Computed values

Formula  Space group  lab value  Method  Remark  Result
monoclinic caesium dihydrogen phosphate  P2₁/m  -  vdW-DF2  -  theoretical direct band gap 4.90 eV
HgCr2S4  Fd-3m  ordered moment 2.71 μB (for Cr, 4.2 K)  vdW-DF2  -  local spin moment on Cr 2.77 μ_B
Nb₅Ga₃  I4/mcm  a = 10.32, c = 5.06 Å (W5Si3 type)  PBE  -  unit-cell edge length a 10.356 Å; lattice parameter c 5.080 Å
Be2(BO3)(OH)  Pbca  refractive index 1.59 (hambergite, at 589 nm, mean refractive index), size of the birefringence 0.072 (hambergite, single crystal, at 589 nm)  r²SCAN+D3  of the electrons alone, at long wavelengths  refractive index n 1.60; birefringence Δn 0.0744
LaB6  Pm-3m  formation enthalpy -400.4 kJ/mol, or -0.5928 eV/atom (298 K, solution calorimetry in Pt)  RPBE  -  formation energy -0.6 eV atom⁻¹
tetragonal germanium(IV) oxide  -  shear modulus 150 GPa (tetragonal, isotropic average), Young's modulus 378 GPa (tetragonal, isotropic average), Poisson's ratio 0.26 (tetragonal), C11 337.2 GPa (rutile structure, 298 K), C12 188.2 GPa (single crystal, ultrasonics), C13 187.4 GPa (single crystal, ultrasonics)  BEEF-vdW  -  isotropic modulus of rigidity 122 GPa; polycrystalline Young's modulus E 304 GPa; isotropic Poisson's ratio 0.242; elastic modulus C11 252 GPa; elastic modulus C12 135 GPa; elastic modulus C13 145 GPa
InSb2Se4Br  C2/m  -  r²SCAN0  -  formation energy -0.5 eV atom⁻¹
NaYbS₂  R3̄m  -  LAK  -  formation energy -1.9 eV atom⁻¹
vanadium aluminium carbide MAX phase  -  formation enthalpy -188 kJ/mol (give or take 0.037, at 298 K, from a reaction's equilibrium temperature)  r²SCAN-L  -  formation energy -0.6 eV atom⁻¹
alpha-ZrPt  -  formation enthalpy -190 kJ/mol, or -0.99 eV/atom  r²SCANh  -  formation energy -1.3 eV atom⁻¹
K₂Hg(CN)₄ (potassium mercuricyanide)  Fd3̄m  formation enthalpy -32.2 kJ/mol  r²SCAN+D4  -  formation energy 0.0 eV atom⁻¹
C15 LaPt₂  -  volume 19.58 Å³/atom (diffraction)  PBE  -  mean atomic volume 20 Å3/atom
beta-silver monoiodide  -  band gap 2.8 eV  vdW-DF3-opt2  -  theoretical band gap 1.2 eV
Ba₂Cu₃O₄Cl₂  I4/mmm  -  BEEF-vdW  -  formation energy -1.6 eV atom⁻¹
Bi2ZnB2O7  Pba2  -  PBE  -  formation energy -1.8 eV atom⁻¹
double perovskite Ba₂EuSbO₆  -  -  PBE0  -  theoretical band gap 4.5 eV